formula  space group  system  observed  theory  average volume per atom [Å³/atom]
Pb₈HgAu  C222, #21  ε_biax = +1.5% in the (010) plane  -  MACE-MPA-0 (machine-learned potential)  31.4
Zn₁₃Fe  C2/m, #12  ε_biax = +2% in the (001) plane  unstrained Zn13Fe (C2/m): volume 14.66 Å³/atom (293 K, diffraction)  MACE-MPA-0 (machine-learned potential)  14.8
TaRuCa₂O₆  P4/mmm, #123  -  -  GGA-PBEsol  12.2
InScN₂  R3̄m, #166  -  -  SevenNet-0 (machine-learned potential)  12.2